Q: What does r²SCAN+rVV10 give for 2H-WSe<sub>2</sub>?
A: The cell parameter a is 3.300 Å and the unit-cell parameter c is 13.15 Å.
Measurements on it find a = 3.286 Å (synchrotron powder XRD).

Task: estimate the PBE+D3(BJ) result for cubic ordered Ba<sub>0.5</sub>Sr<sub>0.5</sub>Pb<sub>3</sub> in Fm-3m.
Answer: transverse elastic wave velocity in the polycrystal 1.553 km/s and Θ<sub>D</sub> (elastic) 160.8 K
Measurements on Ba0.5Sr0.5Pb3 (alloy, P63/mmc) find a Debye temperature of 127 K (calorimetric, low-temperature Cp/T against T^2 fit).

Task: estimate the RPBE+D3 result for tetragonal ordered InSb<sub>0.75</sub>As<sub>0.25</sub> in I-42m (remark: doubtful: it includes the strain energy of another functional's geometry).
Answer: ΔH<sub>mix</sub> relative to InSb (I-4m2) and InAs (I-4m2) 8.435 meV per atom

Q: What does PBE give for rhombohedral ordered Mg<sub>0.8</sub>Cd<sub>0.2</sub>S in R3m?
A: The mean atomic volume is 23.6 A^3/atom.

Q: What does r2SCAN give for SnSi4C2Ge3 in Cm?
A: The computed band gap is 0.00 eV.

Q: What does PBEsol give for rhombohedral GeBi<sub>2</sub>Te<sub>4</sub> in R-3m?
A: The computed minimum direct band gap is 0.615 eV.
Measurements on GeBi2Te4 (R-3m) find a band gap of 0.23 eV.

Task: estimate the PBE result for the (111) surface of Ca2Si in Fm-3m (12.4 Å film) (remark: doubtful: it includes the strain energy of another functional's geometry).
Answer: γ<sub>surf</sub> 0.50 J/m²

Q: What does PBEsol give for a (11-20)-oriented surface of hexagonal Cr<sub>2</sub>SbTe in P-6m2 (6.0-Å-thick slab)?
A: The ⟨d<sub>NN</sub>⟩ is 2.651 Å, the film thickness (nucleus to nucleus) is 4.181 Å and the minimum interatomic distance is 2.625 Å.

Q: What does PBEsol give for monoclinic Ti<sub>3</sub>Al<sub>2</sub>N<sub>5</sub> in C2/m?
A: The mean atomic volume is 8.9 A^3/atom.

Q: What does PET-OMat-S (machine-learned potential) give for a (11-20)-oriented surface of hexagonal NaCuAs in P6<sub>3</sub>/mmc (4.1-Å-thick slab)?
A: The γ<sub>surf</sub> is 0.63 J/m².

Task: estimate the PET-OMat-S (machine-learned potential) result for the (10-11) surface of IrCo6 in R-3 (8.3 Å film).
Answer: γ<sub>surf</sub> 2.54 J/m²

Task: estimate the PBE result for a (001)-oriented surface of AgReO<sub>4</sub> scheelite (14.5-Å-thick slab).
Answer: conduction band minimum below the vacuum level 5.00 eV

Task: estimate the SevenNet-0 (machine-learned potential) result for neutral Al on the In site in rhombohedral InAlO<sub>3</sub> in R3c (40-atom cell, chemical potentials of the pure elements).
Answer: formation enthalpy -3.22 eV

Task: estimate the PBE result for orthorhombic ordered PdSi<sub>0.5</sub>Ge<sub>0.5</sub> in Pmc2<sub>1</sub>.
Answer: density of states within about 0.2 eV of the Fermi energy 0.245 states/eV per atom

Q: What does PBE+D3(BJ) give for a neutral W monovacancy (next to 6 Se) in trigonal ordered W<sub>0.5</sub>Mo<sub>0.5</sub>Se<sub>1.5</sub>Te<sub>0.5</sub> in P3m1 (cell size N<sub>atoms</sub> = 36) (remark: doubtful)?
A: The net μ<sub>spin</sub> per cell is 0.307 μB and the max. atomic spin moment m<sub>s</sub> is 0.042 μB.

Q: What does LDA give for a sheet of VSe2 in P-3m1 (3 layers)?
A: The density of states within about 0.2 eV of the Fermi energy is 0.771 states/eV per atom and the max. atomic spin moment m<sub>s</sub> is 0.000 μB.